Simulation summary

| compound | space group | system | functional | remark | result | observed |
|---|---|---|---|---|---|---|
| HfTaSe | P4/nmm | - | r2SCAN | - | V/N 20.5 Å³ per atom | - |
| Fe4Co(110) surface | I4/mmm | - | RPBE | on (110), next to Fe | RPBE dissociative adsorption energy of H2 (adjacent fragments) -1.07 eV | - |
| Al4TiO8 | C2/m | - | HSE06 | - | net spin moment 0.00 μB per atom | - |
| BiAlO3 | Pcca | neutral O vacancy, O-rich | r2SCAN | - | ΔE_f 4.74 eV | - |
| W8Cr | I4/mmm | Fe in dilute solid solution | r2SCAN | - | enthalpy of dissolution per Fe atom 0.24 eV; Fe solution enthalpy at saturation 0.24 eV; change in supercell volume due to one Fe atom 0.5 Å³ | - |
| CdTi3N2 | P63/mmc | face: (1 0 0), rich: N | r2SCAN | - | (100) surface energy γ for the lowest-energy termination at the nitrogen-rich limit 1.75 J m⁻²; work function Φ of the lowest-energy (100) surface termination at the N-rich limit 3.72 eV | - |
| Sr5Au2O8(101) surface | I4/mmm | - | r2SCAN | may be polar | surface energy σ 1.26 J m⁻² | - |
| Ho3Pt2Ga9 | Immm | - | r2SCAN | −0.58 eV on another face | r²SCAN adsorption energy of H -0.36 eV | - |
| NiCd4In7Sn4As16 | I-4 | - | r2SCAN+rVV10 | - | net spin moment 0.00 μB per atom | - |
| BaZn2O3 | Immm | - | DD-r2SCANH with spin-orbit coupling | - | calculated band gap 4.08 eV | - |
| Zr4Zn2S(110) surface | Fd-3m | - | r2SCAN | - | surface energy σ 1.50 J m⁻² | - |
| perovskite SmInO3 | - | - | HSE06 | 4f levels left out | calculated minimum direct energy gap 4.27 eV; calculated E_g^SOC 4.27 eV | optical gap = 4.12 eV (powder, diffuse reflectance), band gap = 4.12 eV (orthorhombic perovskite, ceramic, diffuse reflectance spectroscopy) |
| V2CAs(10-11) surface | P63/mmc | - | r2SCAN | - | surface energy σ 1.79 J m⁻² | - |
| YSbSe3 | Pnma | neutral Sb vacancy, antimony chemical potential at its upper limit | r2SCAN+rVV10 | - | ΔE_f 2.55 eV | - |
| CoGe2(201) surface | Cmce | NM calculation | PBEsol | - | workfunction 4.75 eV | - |
| Co2MnAl | Fm-3m | (110) surface | r2SCAN | on (110), next to Co | E_ads(dissociated H2, adjacent fragments, r2SCAN) -2.16 eV | - |